When a vanadium dopant on a Sn site in D019 Ti$_{3}$Sn (1 out of 6) is calculated with HSE06 (remark: doubtful: it includes the strain energy of another functional's geometry), the ΔE$_{sub}$ is 1.69 eV.

We ran PBEsol on the Ti$_\text{W}$ defect in WMo$_{5}$Al$_{2}$ in No. 115 (1 out of 4) and found that its ΔE$_{sub}$ is -0.62 eV.

We ran r2SCAN on the (001) facet of Mn$_{4}$GeS$_{8}$ in No. 216 (13.9 Å thick) and found that its WF is 5.16 eV.

We ran HSE06 on CaMgPd$_{2}$Si$_{2}$ in No. 164 and found that its DOS within ~0.4 eV of E$_{F}$ is 0.337 states/eV per atom.

We ran HSE03+SOC on the (110) facet of SnGe$_{3}$ in No. 44 (slab thickness 11.9 Å, H-passivated) (remark: doubtful: this k-mesh is coarse for a metal) and found that its VBM depth below vacuum is 4.54 eV.

When La$_{4}$Pt$_{2}$AuPb in No. 25 is calculated with vdW-DF3-opt1, the DOS within ~0.4 eV of E$_{F}$ is 0.781 states/eV per atom.

When Hf$_{4}$TeSe$_{3}$H$_{4}$I$_{4}$ in No. 160 is calculated with PBE0-1/3, the computed energy band gap is 3.46 eV.

When the (11-20) facet of ZnAlPS in No. 160 (13.4 Å thick) is calculated with PBEsol, the VBM depth below vacuum is 5.83 eV.

When the (010) facet of Hf$_{2}$ZrTiN$_{2}$ in No. 38 (3.7 Å thick) is calculated with r2SCAN, the surface energy is 2.43 J/m².

We ran HSE06 on Cs$_{3}$KAc$_{4}$Cl$_{16}$ in No. 166 and found that its ρ$_{calc}$ is 3.886 g/cm³, its mean nearest-neighbour (NN) spacing is 3.042 Å, its length of lattice vector a is 10.46 Å, its lattice parameter c is 25.89 Å, its mean K–neighbor distance (8 nearest neighbors) is 3.312 Å and its mean Cs–neighbor distance (8 nearest neighbors) is 3.446 Å.

We ran r2SCAN on the (111) surface of EuTl3 in Pm-3m (8.2 Å film) and found that its WF is 3.34 eV.

When the (001) facet of GaTaO$_{4}$ in No. 12 (12.8 Å thick) is calculated with HSE06, the computed energy band gap is 5.22 eV. Experimentally, bulk GaTaO4 (P2/c) has a band gap of 4.61 eV (powder, diffuse reflectance).